Simulation summary

* SrCaTl14 (space group P4/mmm): PBEsol, at 300 K with vibrations PBEsol volume at 300 K including vibrational effects 29.16 Å³ per atom
* TaSmC$_{2}$ (space group R$\bar{3}$m, #166): PBEsol, at 300 K with vibrations PBEsol volume at 300 K including vibrational effects 13.54 Å³ per atom
* Sn$_{3}$GaZr$_{5}$ (space group P6$_{3}$/mcm, #193): PBEsol, at 300 K with vibrations PBEsol volume at 300 K including vibrational effects 20.98 Å³ per atom [observed: volume = 21.21 Å³/atom (diffraction)]
* Be$_{2}$C (diberyllium carbide) (space group Fm$\bar{3}$m, #225): PBEsol, at 300 K with vibrations PBEsol volume at 300 K including vibrational effects 6.80 Å³ per atom [observed: volume = 6.77 Å³/atom (diffraction)]
* B2 AlSc: PBEsol, at 300 K with vibrations PBEsol volume at 300 K including vibrational effects 18.98 Å³ per atom
* ErPmCl$_{6}$ (space group P$\bar{6}$, #174): PBEsol, at 300 K with vibrations PBEsol volume at 300 K including vibrational effects 23.85 Å³ per atom
* Al$_{8}$C$_{3}$N$_{4}$ (space group R$\bar{3}$m, #166): PBEsol, at 300 K with vibrations PBEsol volume at 300 K including vibrational effects 11.15 Å³ per atom [observed: volume = 10.93 Å³/atom (diffraction)]
* MgCa$_{3}$ (space group Pm$\bar{3}$m, #221): PBEsol, at 300 K with vibrations PBEsol volume at 300 K including vibrational effects 35.97 Å³ per atom
* cubic Ce4PdTl12 (space group Im-3m, no. 229): PBEsol, at 300 K with vibrations PBEsol volume at 300 K including vibrational effects 26.29 Å³ per atom
* PdP2 (space group I-42d): PBEsol, at 300 K with vibrations PBEsol volume at 300 K including vibrational effects 16.46 Å³ per atom
* BaPb(BO3)2 (space group R-3): PBEsol, at 300 K with vibrations PBEsol volume at 300 K including vibrational effects 13.75 Å³ per atom
* Y2RhB6 (space group Pmma): PBEsol, at 300 K with vibrations PBEsol volume at 300 K including vibrational effects 10.66 Å³ per atom